DFT results

Zr3As (P42/n) / r2SCAN+rVV10 / ΔH_f -0.85 eV/atom
Mn9Co8CuAl18 (C2/m) / r²SCAN / ΔH_f -0.39 eV/atom
cubic Zn3N2, spin-unpolarized / r²SCAN / ΔH_f -0.02 eV/atom [measured: Zn3N2 (cubic, Ia-3): formation enthalpy = -22.6 kJ/mol (298 K)]
NaTaO3 (R3c) / r²SCAN / ΔH_f -2.90 eV/atom [measured: NaTaO3 (orthorhombic perovskite, Pnma): formation enthalpy = -1378 kJ/mol (powder, 298 K, oxide melt solution calorimetry with thermochemical cycle)]